Benchmark for C20H8F6O6 (P-1)

### Volume
| source | value | notes |
|---|---|---|
| r2SCAN+rVV10 | 10.74 Å³/atom | calculated |
| expt. | 11.44 Å³/atom | 150 K, diffraction |